Computed values

At the DFT (LDA) level, LiAgF2 [R-3m] shows a theoretical band-gap energy of 1.77 eV. At the DFT-PBEsol level, As2 Rh1 Ru1 Y1 [I-4m2, #119] shows an in-plane ρ0 × λ (⊥ c) of 20.13 10⁻¹⁶ Ω m², a ρ × λ parallel to the c axis of 10.99 10⁻¹⁶ Ω m², a Voigt-Reuss-Hill Poisson ratio ν_VRH of 0.327, a polycrystalline longitudinal sound velocity of 5.133 km/s, an aggregate shear-wave velocity VS of 2.605 km/s and a θD from the mean sound velocity of 337.8 K. According to DFT-PBEsol, Ga2 N4 Sn1 Zn1 [I-4, #82] has a conduction-band effective mass of 0.09 m₀. At the r²SCAN+D3(BJ) level, GaSCl [R3m] (remark: doubtful: two programs disagree under rev-vdW-DF2) shows a c-axis lattice parameter of 18.29 Å. According to DFT-PBEsol, Li2 Na1 Sb2 Y1 [P-3m1, #164] has a c33 of 66.83 GPa, a c44 of 38.78 GPa, a Voigt-Reuss-Hill Poisson ratio ν_VRH of 0.172, a polycrystalline longitudinal sound velocity of 4.411 km/s, an aggregate shear-wave velocity VS of 2.777 km/s and a θD from the mean sound velocity of 324.3 K. At the hybrid DFT (HSE06) level, BaIn4Ge2Si [P4/mmm] shows a theoretical band-gap energy of 0.00 eV. At the DFT (r2SCAN) level, Ga1 Ge1 In1 Te3 [C2, #5] shows an a-axis length of 7.392 Å, a b-axis length of 12.73 Å, a c-axis lattice parameter of 4.284 Å, a mass density of 6.468 g/cm^3, a mean nearest-neighbor separation of 2.995 Å and a mean bond length at the Ga site for 6-fold coordination of 3.005 Å. According to DFT (r2SCAN), chalcopyrite ZnGeP2 has a V/N of 19.9 Å³ per atom. In the lab, it shows a volume of 20.05 Å³/atom (diffraction). According to DFT (r2SCAN), ordered Mo3Sn0.5Ge0.5 [Pm-3, #200] has a mass density of 10.04 g/cm^3, a mean nearest-neighbor separation of 2.536 Å, an a-axis length of 5.024 Å, a mean bond length at the Ge site for 12-fold coordination of 2.794 Å and a mean bond length at the Sn site for 12-fold coordination of 2.824 Å. According to DFT-PBEsol, Ge1 Li2 S4 Th1 [P2/m, #10] has a formation energy per atom of -1.31 eV atom⁻¹. According to DFT (r2SCAN), Be2 Cd3 Se2 Te3 [Imm2, #44] (at 2 GPa) has a min. optical phonon freq. at Γ (imag. as negative) of 21.96 cm-1, a mean electronic dielectric constant ε∞ of 6.969 and a long-wavelength refractive index n∞ averaged over polarisation directions of 2.640. According to hybrid DFT (HSE06), MgSiP2 [Pna21] has a theoretical band-gap energy of 2.56 eV. Measurements on MgSiP2 (chalcopyrite, I-42d) find a band gap of 2.03 eV (298 K, pseudodirect, E perpendicular to c, photoconductivity). At the DFT (r2SCAN) level, BaCaIrAgN [Imma] shows a density of states within about 0.4 eV of the Fermi energy of 0.370 states/eV per atom, a frequency of the highest optical mode at Γ in the computed cell of 848.2 cm-1 and a mixing enthalpy with respect to P4/mmm Ba2IrAgN and P4/mmm Ca2IrAgN of 66.20 meV/atom. According to r²SCAN-L, Au1 Ba1 F6 Na1 [C2, #5] (remark: doubtful: it includes the strain energy of another functional's geometry) has a formation energy per atom of -2.40 eV atom⁻¹. According to r²SCAN+D3(BJ)-ATM, Br1 Cs4 I1 O1 [I4mm, #107] has a conduction-band effective mass of 0.40 m₀. According to DFT (r2SCAN), wurtzite ZnSe [P63mc] has a V/N of 22.7 Å³ per atom. Experiment gives ZnSe (P63mc) a volume of 22.39 Å³/atom (diffraction).